Simulation summary

Task: estimate the GGA-PBEsol result for K2MgZnAu2Se4 (C222, no. 21).
Answer: hole conductivity effective mass (directional harmonic mean) 0.396 m_0, G_VRH 4.69 GPa, Young's modulus E in the Hill approximation 13.17 GPa, highest Gamma-point phonon wavenumber of the calculated cell 294.2 cm-1, Poisson's ratio (Hill) 0.404 and longitudinal wave speed c_L in a polycrystal 2.277 km/s

Q: What does PET-MAD-S 1.6 (machine-learned potential) give for Hf2VIrO8 (Cmm2)?
A: The G_VRH is 98.95 GPa, the Young's modulus E in the Hill approximation is 258.9 GPa, the Poisson's ratio (Hill) is 0.308, the longitudinal wave speed c_L in a polycrystal is 6.337 km/s, the S-wave velocity of the polycrystalline material is 3.336 km/s and the Debye temperature from elastic constants is 494.4 K.

Task: estimate the optB86b-vdW result for CuBiW2O8 (P1, no. 1).
Answer: calculated direct band gap 1.333 eV
As measured, it has a smallest direct gap of 1.91 eV (powder, UV-visible absorption).

Task: estimate the PET-OMAD-S (machine-learned potential) result for Cu2InGaSe2Te2 (C2, no. 5) (+1.5% biaxial strain in the (001) plane).
Answer: strain energy per atom 3.586 meV/atom and avg. in-plane stress (+ = tension) 1.476 GPa

Task: estimate the HSE06 hybrid DFT result for Ba2CuAgCd2S5 (Cm, no. 8) (+2.25% biaxial strain in the (001) plane) (remark: without LO-TO splitting).
Answer: top zone-centre optical mode 300 cm-1

Q: What does r2SCAN meta-GGA give for PbZn3S4 (P-43m)?
A: The electron effective mass is 0.34 m_0.

Q: What does TASK give for Ca4TiSiO8 (Cmmm, no. 65) (remark: doubtful)?
A: The hole conductivity effective mass (directional harmonic mean) is 1.499 m_0.

Q: What does RS-DDH give for cesium strontium iodide (CsSrI3) (Cmcm, no. 63)?
A: The calculated band gap is 6.02 eV.

Q: What does PBEsol+DMFT give for TiSn2O6 (P-31m, no. 162) (on the lattice of ZrSn2O6)?
A: The maximum long-time d-shell magnetic moment in the paramagnetic phase is 0.000 μ_B and the largest instantaneous d-shell magnetic moment is 1.121 μ_B.

Q: What does GGA-PBEsol give for Ir2TiAl4 (R-3m)?
A: The atomic volume is 15.2 A^3/atom.

Task: estimate the WC result for BaPdGaSi2 (I4mm).
Answer: atomic volume 20.3 A^3/atom

Q: What does BLYP give for CsKTa2O6 (Fm-3m, no. 225) (remark: doubtful: it includes the strain energy of another functional's geometry)?
A: The enthalpy of formation is -2.71 eV per atom.

Task: estimate the PET-MAD-S 1.6+D3(BJ) (machine-learned potential) result for AsSeCl (P3m1, no. 156) (+1.5% biaxial strain in the (0001) plane) (remark: without LO-TO splitting).
Answer: top zone-centre optical mode 271 cm-1

Q: What does BEEF-vdW give for Rb2BeO2 (I4/mmm, no. 139)?
A: The electron effective mass is 0.46 m_0.

Q: What does OFR2 give for La2Pd2PBiO2 (P4mm, no. 99) (at 2.5 GPa)?
A: The calculated band gap is 0.00 eV.

Task: estimate the DFT-LDA result for MgPtO3 (Cmcm, no. 63) (remark: doubtful: it includes the strain energy of another functional's geometry).
Answer: enthalpy of formation -1.86 eV per atom

Task: estimate the DFT-LDA result for beta-strontium dibromide (Fm-3m, no. 225).
Answer: min. optical phonon freq. at Γ (imag. as negative) 118.4 cm-1

Q: What does r2SCAN meta-GGA give for Sc2Zn3Al (Cm, no. 8)?
A: The calculated density is 4.958 g/cm^3, the mean NN distance is 2.638 Å, the unit-cell parameter a is 9.871 Å, the lattice parameter b is 4.319 Å, the lattice parameter c is 6.504 Å and the conventional unit-cell parameter β is 130.9 deg.

Task: estimate the r2SCAN meta-GGA result for Ra3SrSe4 (Cmmm, no. 65).
Answer: calculated direct band gap 2.568 eV

Task: estimate the MACE-MPA-0 (machine-learned potential) result for cubic mercury(II) telluride (F-43m, no. 216) (-1.5% biaxial strain in the (001) plane) (remark: without LO-TO splitting).
Answer: top zone-centre optical mode 100 cm-1
As measured, HgTe (zinc blende, F-43m) has a highest zone-centre phonon of 116 cm⁻¹ (film, 1.5 K, resonant Raman scattering).

Q: What does vdW-DF give for HfZrS2Te2 (P-3m1)?
A: The calculated band gap is 0.00 eV.

Q: What does GGA-PBEsol give for MgMoTeO6 (P312)?
A: The min. optical phonon freq. at Γ (imag. as negative) is -156.0 cm-1.

Q: What does HSE06 hybrid DFT give for Nb2Al3 (P4/m, no. 83)?
A: The mean density of states in a window of roughly ±0.2 eV centred on E_F is 0.375 states/eV per atom.

Q: What does OFR2 give for silicon(IV) selenide (SiSe2) (I-42d, no. 122) (+2.4% biaxial strain in the (001) plane)?
A: The calculated band gap is 2.55 eV.
In the lab, unstrained SiSe2 (phase not stated) shows a band gap of 2.4 eV.

Q: What does DD-RSH-CAM give for zinc-blende boron monophosphide (F-43m, no. 216) (-3.6% biaxial strain in the (111) plane)?
A: The calculated direct band gap is 3.730 eV.
Experiment gives BP (F-43m) a smallest direct gap of 4.25 eV (film, photo- and electroreflectance).

Q: What does HSE06 hybrid DFT give for LiAgO2 (C2/m, no. 12)?
A: The average distance from the Li site to its 6 nearest neighbors is 2.197 Å.

Q: What does r2SCAN meta-GGA give for HfTiCN (I4_1md, no. 109)?
A: The calculated density is 9.511 g/cm^3, the mean NN distance is 2.190 Å, the unit-cell parameter a is 4.448 Å, the lattice parameter c is 8.908 Å and the average distance from the Ti site to its 6 nearest neighbors is 2.216 Å.

Task: estimate the r2SCAN meta-GGA result for ScInAlN3 (P3m1, no. 156) (+1% biaxial strain in the (0001) plane).
Answer: unit-cell parameter a 3.160 Å, lattice parameter c 7.614 Å, calculated density 5.768 g/cm^3, mean NN distance 2.190 Å, distance from indium to the closest atom in its first coordination shell 2.286 Å and longest In–X distance (X = first-shell neighbor) 2.322 Å

Q: What does GGA-PBEsol give for MgCrCl6 (R-3, no. 148)?
A: The calculated density is 2.894 g/cm^3, the mean NN distance is 2.306 Å, the unit-cell parameter a is 5.975 Å, the lattice parameter c is 16.09 Å and the average distance from the Cl site to its 2 nearest neighbors is 2.390 Å.

Task: estimate the EAM (force field) result for MoNiAl (P-6m2).
Answer: incompressibility 98 GPa

Q: What does WC give for TaW2NbP4 (P-6m2, no. 187)?
A: The calculated band gap is 0.00 eV.

Q: What does LC-ωPBE give for Na2Pb2S3 (C2/m)?
A: The min. optical phonon freq. at Γ (imag. as negative) is -40.68 cm-1.